DFT results

PtNiGe2 (space group Pmc21) by DFT-PBEsol -> energy of formation -0.4 eV per atom
InGaSbBi (space group #160) by PBE+D3 -> theoretical band gap 0.0 eV
CoNiCu (space group Imm2), (010) surface, 7.2 Å film by EAM (force field) -> surface energy 1.8 J/m²
PbSi5Ge6 (space group #8) by PET-MAD-S 1.6 (machine-learned potential) -> energy of formation 0.1 eV per atom
IrCo(10-10) (space group #194), 4.6 Å film by SevenNet-0 (machine-learned potential) (remark: not the ground state) -> surface energy 1.6 J/m²
Sb2SeTe2 (space group R3m), sheet, 2 layers by PBE+D3(BJ) -> mean distance to the nearest neighbour 2.951 Å, height between the outermost atoms 17.05 Å, mean spacing of the layers 9.790 Å
NaBiSeS (space group #109) by DFT (LDA) (remark: doubtful: the k-points may have missed a band edge, or a crossing of bands) -> mean electron mass 0.12 electron masses
Cs3RbF4 (space group #221), neutral F vacancy (next to 6 Cs), 32-atom cell by DFT-PBEsol -> theoretical widest gap near the Fermi level 4.654 eV, theoretical gap between filled and empty levels 0.000 eV
HfSnO4 (space group #65) by DFT-PBEsol -> volume 12 Å³ per atom
Mo3WS4Se4 (space group #160), Br substitutional on Se (next to 3 Mo), 1 in 8 by PBE+D3(BJ) (remark: doubtful) -> net spin moment of the cell 0.207 μB, largest spin moment on one atom 0.041 μB
Cu3Se2 (space group #8), Te substitutional on Se, 1 in 12 by SCAN (remark: doubtful: it includes the strain energy of another functional's geometry) -> substitution energy 0.3 eV
Co2InSb (space group P21), (100) surface, 4.9 Å film by DFT-PBEsol -> surface energy 0.9 J/m²
cubic BaSnO3 (space group #221) by DFT-PBE -> volume 15 Å³ per atom [measured: volume = 13.87 Å³/atom (diffraction)]
In2Al2As2SbP (space group #6) by DFT (LDA) -> bulk modulus 65 GPa
GePbSi2C3Sn (space group #6) by DFT (r2SCAN) -> mean distance from Si to its 2 nearest neighbours 1.946 Å, mean distance from Pb to its 2 nearest neighbours 2.274 Å
B2 FeAl by DFT (LDA) -> net moment 0.3 μB per atom
3R-MoSe2 (space group R3m), sheet, 2 layers by DFT (LDA) (remark: doubtful) -> mean electron mass 0.57 electron masses
Si4C3Ge (space group #186) by DFT-PBEsol -> lattice constant a 6.561 Å, lattice constant c 5.390 Å
MgZnW2O8 (space group #3), neutral W vacancy (site 1 of 2), 24-atom cell by DFT-PBE (remark: doubtful: the moment doesn't fit the electron count, so bands are partly filled on this k-mesh) -> net spin moment of the cell 3.454 μB, largest spin moment on one atom 0.917 μB
Ga2PAs(110) (space group #26), 10.3 Å film by HSE06@PBE -> theoretical smallest direct gap 1.938 eV [measured: GaP0.5As0.5 (alloy, F-43m): smallest direct gap = 2.04 eV (polycrystal, 1e+17 carriers per cm³, 300 K, electroreflectance)]
WTe2, sheet by DFT-PBE -> work function 4.4 eV
AgCuS2 (space group P21/c), (010) surface, 4.8 Å film by DFT-PBE -> density of states within about 0.2 eV of the Fermi level 0.706 states/eV per atom
HfS2 (space group #186), sheet, 4 layers by DFT-PBE (remark: doubtful) -> ionization potential 6.4 eV
HfPtSe4 (space group #164), Sb substitutional on Se (next to 3 Pt), 6.25% Sb by rev-vdW-DF2 -> lattice constant a 3.755 Å, lattice constant c 11.44 Å, mean distance from the doped site to its 3 nearest neighbours 2.647 Å, change in volume per atom -0.090 %
Co7AuIn4 (space group #10) by DFT-PBEsol -> density of states within about 0.4 eV of the Fermi level 1.174 states/eV per atom, spin polarisation near the Fermi level -56.09 %, largest spin moment on one atom 1.916 μB
β-HgS(110) (space group #216), 18.7 Å film by DFT-PBEsol -> ionization potential 5.5 eV [measured: HgS (phase not stated): ionisation energy = 5.9 eV (photoelectric threshold)]
GeSiN2O(001) (space group #4), 4.8 Å film by DFT-PBEsol -> mean distance to the nearest neighbour 1.704 Å, distance between the film's outermost nuclei 2.913 Å, shortest distance between two atoms 1.681 Å
Hf2TiVO8 (space group #2) by DFT-PBEsol -> mean distance from Hf to its 6 nearest neighbours 2.066 Å
tetragonal BaPbO3(100) (space group #140), 6.0 Å film by PBE+D3 -> theoretical smallest direct gap 0.864 eV
Mn2Fe2Ni7Pt5 (space group #121) by PET-OMat-S (machine-learned potential) -> energy of formation -0.2 eV per atom
Sn3GeO8 (space group #121) by MACE-MPA-0 (machine-learned potential) -> volume 11 Å³ per atom
Hf2ZrS6 (space group #12), sheet, 1 layer by PET-OMAD-S+D3(BJ) (machine-learned potential) -> energy of formation -1.6 eV per atom